As measured, CaWO4 (I41/a) has a volume of 13.02 Å³/atom (298 K, diffraction).
Task: estimate the DFT-LDA result for tetragonal calcium tungstate.
Answer: cell volume per atom 12.2 Å³ per atom

Task: estimate the HSE06 hybrid DFT result for hexagonal Ga3RhIr2Mg3 [#189].
Answer: cell volume per atom 15.5 Å³ per atom

Q: What does OFR2 give for monoclinic Al2In2N3As [#6]?
A: The cell volume per atom is 15.4 Å³ per atom.

Task: estimate the MACE-MPA-0 (machine-learned potential) result for TaV5 [Cmmm].
Answer: cell volume per atom 14.2 Å³ per atom

Q: What does DFT (PBEsol) give for orthorhombic AgCd5Pd2 [#65]?
A: The cell volume per atom is 17.6 Å³ per atom.

Q: What does DFT (PBEsol) give for cubic ScGd3O [#221] (-2.4% biaxial strain in the (001) plane) (remark: not the ground state)?
A: The cell volume per atom is 21.9 Å³ per atom.

Q: What does r2SCAN+SOC give for trirutile Bi2MgO6 (-1% biaxial strain in the (001) plane)?
A: The cell volume per atom is 12.6 Å³ per atom.

Task: estimate the DFT (PBEsol) result for YSH [P63/mmc].
Answer: cell volume per atom 14.6 Å³ per atom

Task: estimate the HSE06+D3 result for triclinic GaBr2I [#2] (at 2 GPa).
Answer: cell volume per atom 31.6 Å³ per atom

Task: estimate the r2SCAN meta-GGA result for rhombohedral AlAu3Sc4 [#166] (at 3 GPa).
Answer: cell volume per atom 18.9 Å³ per atom

Q: What does DFT (PBEsol) give for Y4HfZrZn6 [C2/m]?
A: The cell volume per atom is 20.2 Å³ per atom.

As measured, unstrained YN (Fm-3m) has a volume of 14.65 Å³/atom (diffraction).
Q: What does DFT (PBEsol) give for rock-salt yttrium nitride (-1.5% uniaxial strain along [001])?
A: The cell volume per atom is 14.2 Å³ per atom.

Q: What does DFT (PBEsol) give for orthorhombic AgCu3Cs4 [#25]?
A: The cell volume per atom is 37.2 Å³ per atom.

Task: estimate the DFT-LDA result for trigonal LuLa3O6 [#156] (+3.6% uniaxial strain along [0001]).
Answer: cell volume per atom 15.0 Å³ per atom

Q: What does HSE06 hybrid DFT give for SrCaAg3In [Cm]?
A: The cell volume per atom is 26.0 Å³ per atom.

Task: estimate the DFT-LDA result for VAl [P21/m].
Answer: cell volume per atom 13.6 Å³ per atom

Q: What does PET-MAD-S 1.6+D3(BJ) (machine-learned potential) give for trigonal AlBNP [#156] (at 10 GPa)?
A: The cell volume per atom is 10.7 Å³ per atom.

Task: estimate the SevenNet-0 (machine-learned potential) result for tetragonal Co5NbTi4 [#123].
Answer: cell volume per atom 13.5 Å³ per atom

Q: What does DFT-LDA give for orthorhombic MoVSiGe [#25]?
A: The cell volume per atom is 14.0 Å³ per atom.

Task: estimate the DFT-LDA result for PtAg5 [P4/mmm].
Answer: cell volume per atom 15.8 Å³ per atom

Task: estimate the BEEF-vdW result for trigonal WAlScO6 [#163].
Answer: cell volume per atom 11.1 Å³ per atom

Q: What does PET-MAD-S 1.6 (machine-learned potential) give for CsLiPdH2 [I4mm]?
A: The cell volume per atom is 19.8 Å³ per atom.

Task: estimate the r2SCAN+D3(BJ)-ATM result for HfZr3V4Ge4 [I4mm].
Answer: cell volume per atom 16.6 Å³ per atom

Experimentally, NiS2 (Pa-3) has a volume of 15.24 Å³/atom (135 K, diffraction).
Q: What does PET-OMAD-S (machine-learned potential) give for pyrite-type NiS2 [Pa-3]?
A: The cell volume per atom is 14.0 Å³ per atom.

Task: estimate the r2SCAN meta-GGA result for Zr3TiFe2Al6 [R3m] (remark: doubtful).
Answer: cell volume per atom 16.5 Å³ per atom

Task: estimate the DFT (PBEsol) result for rhombohedral Zn4SSeTe2 [#160].
Answer: cell volume per atom 24.3 Å³ per atom

Experimentally, unstrained SiS2 (I-42d) has a volume of 21.34 Å³/atom (diffraction).
Task: estimate the HSE06+D3 result for CdI2-type silicon disulfide [#164] (-1% uniaxial strain along [11-20]).
Answer: cell volume per atom 18.2 Å³ per atom

Task: estimate the r2SCAN meta-GGA result for Ag2HgSnS4 [I-42m].
Answer: cell volume per atom 24.7 Å³ per atom

Task: estimate the MACE-MPA-0 (machine-learned potential) result for orthorhombic SiSn [#51] (at 8 GPa).
Answer: cell volume per atom 24.7 Å³ per atom

Task: estimate the PET-OMat-S (machine-learned potential) result for rhombohedral Zn2Mg3S3Se2 [#160].
Answer: cell volume per atom 23.4 Å³ per atom

Q: What does DFT-LDA give for Cu2GeS3 [Imm2]?
A: The cell volume per atom is 17.5 Å³ per atom.

Experiment gives unstrained AuSn (P63/mmc) a volume of 22.35 Å³/atom (diffraction).
Q: What does DFT (PBEsol) give for delta-AuSn [P63/mmc] (+1% uniaxial strain along [1-100])?
A: The cell volume per atom is 22.6 Å³ per atom.